B3PW91 run on rhombohedral potassium metaniobate finished: calculated band gap E_g = 3.70 eV
PBEsol run on TiMoCo6 (#123) finished: mean atomic volume = 11.1 Å3/atom
PBE run on Ba2SnMnO6 (P4/mmm) (remark: not the ground state) finished: ΔH_f = -2.14 eV atom⁻¹
PBEsol run on SrCaZr2O6 (#123) finished: ΔH_f = -3.28 eV atom⁻¹
PBEsol run on Lu2TiCoO6 (#225), on the lattice of La2TiCoO6 finished: mean nearest-neighbour distance = 2.078 Å, Lu-site bond length averaged over the 12 nearest neighbours = 2.719 Å
PBE run on Pt3NiSi4 (#26), -0.75% biaxial strain in the (001) plane finished: mean atomic volume = 14.5 Å3/atom
HSE06@PBE run on TlO4I (#216) finished: calculated band gap E_g = 4.74 eV
PBE run on Ti8Si7Ge (#10), -1.2% uniaxial strain along [100] finished: mean atomic volume = 14.7 Å3/atom
PET-OMat-S (machine-learned potential) run on PtZn3SiS2 (#166) finished: elastic modulus C44 = 12.95 GPa
PBEsol+U run on rutile GeO2 (P42/mnm), at 4.5 GPa finished: mean atomic volume = 9.2 Å3/atom [experiment: GeO2 (P42/mnm) at ambient pressure: volume = 9.21 Å³/atom (diffraction)]
r2SCAN run on NaMoO2 (R-3m) finished: N(E) within ~0.2 eV of E_F = 0.263 states/eV per atom, avg. Fermi velocity v_F = 6.435 10⁵ m/s
PBEsol run on Cd2SeTe (#156), +3% biaxial strain in the (0001) plane (remark: doubtful: the gap is so narrow that the bands may be inverted) finished: CBM effective mass = 0.05 m₀
PBEsol run on BaSrMoWO8 (#82) finished: hole effective mass m_h* harmonically averaged over directions = 2.738 m₀
MACE-MPA-0 (machine-learned potential) run on MoAg (#187) finished: mean atomic volume = 16.5 Å3/atom
PBE run on La4VAl15 (#166) finished: unit cell dimension a = 6.207 Å, lattice parameter c = 37.27 Å
PET-MAD-S 1.6+D3(BJ) (machine-learned potential) run on Sb4S3Se3 (#11), +1% biaxial strain in the (001) plane finished: mean atomic volume = 26.5 Å3/atom